Compound	Symmetry	Case	Theory	Remark	Result	experimental value
wurtzite-derived MgGeN2	-	-	DFT (r2SCAN)	-	V/N 11.7 Å³ per atom	-
Rh3Cu	P4/mmm	-	PET-OMAD-S (machine-learned potential)	without LO-TO splitting	ω_max(Γ) 254 1/cm	-
TiRh2Li	P4/mmm	-	PET-MAD-S 1.6 (machine-learned potential)	-	B0 136 GPa	-
Mo3In	P4/mmm	-	optB88-vdW	-	frequency of the lowest Γ-point optical mode (negative values denote imaginary frequencies) 110.4 1/cm	-
CdZnS2	P-4m2	-	hybrid DFT (HSE06)	-	theoretical energy gap 2.37 eV	-
Mg3ZnO4	R-3m	-	DFT (PBEsol)	-	structural energy difference relative to the Pm-3m form 4.60 meV atom⁻¹	-
CaMg2S3	Immm	-	DFT (PBEsol)	-	hole effective mass (harmonic mean over directions) 0.533 mₑ; polycrystalline shear modulus in the Voigt-Reuss-Hill approximation 46.42 GPa; E_Hill 114.3 GPa; Poisson's ratio (Hill) 0.232; polycrystalline longitudinal sound velocity 7.041 km s⁻¹	-
YAgHfS4	Imma	-	DFT (PBEsol)	-	frequency of the lowest Γ-point optical mode (negative values denote imaginary frequencies) 41.90 1/cm; lattice thermal conductivity (κxx + κyy + κzz)/3 at room temperature 2.214 W/(m K); average κL at room temperature (isotopically pure) 2.218 W/(m K)	-
InSiTe3	P-31m	-	HSE06+D3(BJ)	-	ΔHf -0.28 eV atom⁻¹	-
NbMoN	P4/nmm	(001) in-plane biaxial strain of -1%	hybrid DFT (HSE06)	without LO-TO splitting	ω_max(Γ) 599 1/cm	-
RbInPH	P6_3mc	-	DFT-LDA	-	theoretical minimum direct band gap 1.062 eV	-
In2AlAs2Sb	Imm2	-	DFT (PBEsol)	-	B0 55 GPa	-
TiCuCoAl	F-43m	-	RPA@PBEsol	doubtful: it includes the strain energy of another functional's geometry	ΔHf -0.38 eV atom⁻¹	-
Ti3Pt4	I4/mmm	+1.6% uniaxial strain along [100]	MEAM (force field)	-	frequency of the lowest Γ-point optical mode (negative values denote imaginary frequencies) 82.81 1/cm	-
CsLuS2	P6_3/mmc	-	DFT (PBEsol)	-	volumetric mass density 5.795 g/cm^3; mean distance to the closest neighbouring atom 2.868 Å; unit-cell edge length a 3.949 Å; cell length c 15.78 Å; average distance from the Lu site to its 6 nearest neighbors 2.693 Å	a = 3.98 Å
MgAl2O4	R3m	-	DFT (r2SCAN)	-	frequency of the lowest Γ-point optical mode (negative values denote imaginary frequencies) 231.1 1/cm; lattice thermal conductivity (κxx + κyy + κzz)/3 at room temperature 27.10 W/(m K); lattice thermal conductivity κ⊥ (normal to c) at room temperature 26.93 W/(m K); κL along the c axis at room temperature 27.44 W/(m K); average κL at room temperature (isotopically pure) 27.34 W/(m K)	MgAl2O4 (Fd-3m): thermal conductivity = 15 W/(m K) (ceramic); MgAl2O4 (spinel, Fd-3m): thermal conductivity = 14.6 W/(m K) (298 K)
wurtzite CdS	P63mc	-	TASK	-	theoretical minimum direct band gap 2.721 eV	band gap = 2.42 eV (bulk)
Zn3SeTe2	P6_3mc	-	DFT (PBEsol)	without LO-TO splitting	ω_max(Γ) 229 1/cm	-
delta′-Ti2N	-	(001) in-plane biaxial strain of -1%	PET-OMat-S (machine-learned potential)	-	V/N 12.6 Å³ per atom	unstrained Ti2N (I41/amd): volume = 12.58 Å³/atom (diffraction)
chalcopyrite ZnGeP2	I-42d	-	evGW0@r2SCAN	-	theoretical minimum direct band gap 2.011 eV	smallest direct gap = 2.34 eV (300 K, reflectance spectra)
Mg3Pb2HgS6	P3m1	in the Mg3Cd2HgS6 lattice	vdW-DF	-	theoretical minimum direct band gap 1.513 eV	-
SiGe3	Cmcm	-	hybrid DFT (HSE06)	doubtful: it includes the strain energy of another functional's geometry	ΔHf 0.01 eV atom⁻¹	-
HfNbCN	P-6m2	-	BLYP	-	density of electronic states g(E) within roughly 0.2 eV on either side of the Fermi level 0.168 states/eV per atom	-
MgCdHg3S5	R3m	-4.5% biaxial strain in the (10-10) plane	PBEsol+D3(BJ)	-	energy relative to the unstrained structure 20.58 meV atom⁻¹; average in-plane normal stress (+ tensile, − compressive) -2.956 GPa	-